First-principles data

Crystal & Symmetry & Case & expt. & Method & Calculated band gap [eV] \\
\hline
Ga4SeSTe4 & P1, #1 & - & - & HSE06 & 2.08 \\
ZnSiN2 & R-3m, #166 & - & - & LDA & 2.17 \\
Sr2Lu2Cu2Se3S3 & Cm & +1.5% uniaxial strain along [010] & - & HSE03+SOC & 1.88 \\
MgTe & F-43m, #216 & - & band gap 3.6 eV & GW (G₀W₀@r2SCAN) & 4.00 \\
TiNbGaC & P-3m1, #164 & - & - & HSE06 & 0.00 \\
La2PdCu3 & Pmm2, #25 & - & - & PBEsol & 0.00 \\
Ti3Ir2NiAl3 & P-62m, #189 & - & - & optB88-vdW & 0.00 \\
Hf2ZrTiO8 & Imm2, #44 & - & - & PBEsol & 2.58 \\
Rb2PdF3I & Amm2, #38 & - & - & r²SCAN & 0.99 \\
CaYIr4 & F-43m, #216 & - & - & N12-SX & 0.00 \\
PbMgSe2 & R3m, #160 & - & - & HSE06 & 2.03 \\
TiMoGeC3 & P3m1, #156 & under biaxial strain of -1.6% in the (0001) plane & - & PBEsol & 0.00 \\
MgRuIrGe & F-43m, #216 & - & - & HSE06 & 0.00 \\
Rb2GeF2Cl4 & I4/mmm, #139 & - & - & r2SCAN+D3(BJ)-ATM & 3.56 \\
GaAl3SbAs3 & R3m & - & - & GW (G₀W₀@HSE06) & 1.29 \\
Sn2Ge2Se2STe & Pm, #6 & - & - & DSH+SOC & 0.62 \\
Zr3TiN & Pm-3m, #221 & - & - & WC & 0.00 \\
Bi2TeO6 & Ccce, #68 & - & - & PBEsol & 1.35 \\
BaZn2InSn & I-4m2 & on the lattice of BaAu2InSn & - & HSE06 & 0.00 \\
Zn3Al3Sb2AsSe3 & Cm & - & - & DSH & 1.69 \\
InGaAl2P4 & P-4m2 & - & - & SCAN & 1.88 \\
CsMgAuSeS & C2/m, #12 & - & - & PBE0 & 3.77 \\
Rh3Au & Pm-3m, #221 & - & - & LDA & 0.00 \\
CuCoP & F-43m & - & - & r2SCAN+rVV10 & 0.00 \\